Calculations on Cr substituting for Si in Lu2Si2O7 (C2/m) (1 in 6) with r2SCAN+rVV10 yield a calculated largest E_g near the Fermi energy of 2.195 eV and a calculated ε(lowest unoccupied) − ε(highest occupied) of 2.195 eV. Experiment gives undoped Lu2Si2O7 (C2/m) an optical gap of 7.15 eV (10 K, exciton peak in synchrotron VUV luminescence excitation). With MS-B86bl, we obtain for P substituting for Sb in InAl3As2Sb2 (P-4m2) (1 in 8) a calculated largest E_g near the Fermi energy of 1.216 eV and a calculated ε(lowest unoccupied) − ε(highest occupied) of 1.216 eV. Calculations on Lu substituting for Y in YVO4 (I41/amd) (1 in 6) with DFT-HSE06 yield a calculated largest E_g near the Fermi energy of 4.588 eV and a calculated ε(lowest unoccupied) − ε(highest occupied) of 4.588 eV. Experiment gives undoped YVO4 (I41/amd) a band gap of 3.78 eV (optical absorption). With TASK, we obtain for a neutral O vacancy (site 2 of 4) in Ba2SrTi3O9 (Cmm2) (30-atom cell) a calculated largest E_g near the Fermi energy of 2.301 eV and a calculated ε(lowest unoccupied) − ε(highest occupied) of 0.000 eV. With DD-r2SCANH, we obtain for the Au_Hf defect in hafnium orthosilicate (I41/amd, no. 141) (1 in 8) a calculated largest E_g near the Fermi energy of 4.529 eV, a calculated ε(lowest unoccupied) − ε(highest occupied) of 1.909 eV, a total spin moment per cell of 1 Bohr magnetons and a largest on-site spin moment of 0.402 Bohr magnetons. When undoped HfSiO4 (amorphous) is measured, the band gap is 6.0 eV. With CAM-B3LYP, we obtain for the Mn_Cu defect in AgCu2PSe4 (I-42m, no. 121) (1 in 8) (remark: doubtful: the moment doesn't fit the electron count, so bands are partly filled on this k-mesh) a calculated largest E_g near the Fermi energy of 1.995 eV, a calculated ε(lowest unoccupied) − ε(highest occupied) of 0.000 eV, a total spin moment per cell of 4.25 Bohr magnetons and a largest on-site spin moment of 4.364 Bohr magnetons. Calculations on the Mg_Li defect in Li2TlAsS4 (I-42m, no. 121) (1 in 8) with r2SCAN+SOC yield a calculated largest E_g near the Fermi energy of 1.356 eV and a calculated ε(lowest unoccupied) − ε(highest occupied) of 0.000 eV. With BEEF-vdW, we obtain for the P_S defect (site 5 of 5) in Sr2B2S5 (P1, no. 1) (1 in 20) (remark: doubtful) a calculated largest E_g near the Fermi energy of 1.254 eV. Calculations on the Sn_Ni defect in InNiO3 (R3c, no. 161) (1 in 8) with HISS yield a calculated largest E_g near the Fermi energy of 0.846 eV, a calculated ε(lowest unoccupied) − ε(highest occupied) of 0.745 eV and a largest on-site spin moment of 1.647 Bohr magnetons. Calculations on the Pb_Nb defect in Ba2LaNbO6 (C2/m, no. 12) (1 in 4) with vdW-DF yield a calculated largest E_g near the Fermi energy of 2.885 eV and a calculated ε(lowest unoccupied) − ε(highest occupied) of 0.000 eV. With DFT-PBEsol, we obtain for the neutral F_i defect in double perovskite Bi2MnNiO6 (P21/c, no. 14) (40-atom cell) a calculated largest E_g near the Fermi energy of 0.220 eV and a calculated ε(lowest unoccupied) − ε(highest occupied) of 0.000 eV. With DD-PBE0, we obtain for the In_Sc defect in ScSb3S6 (P21/m, no. 11) (1 in 4) a calculated largest E_g near the Fermi energy of 1.050 eV and a calculated ε(lowest unoccupied) − ε(highest occupied) of 1.050 eV.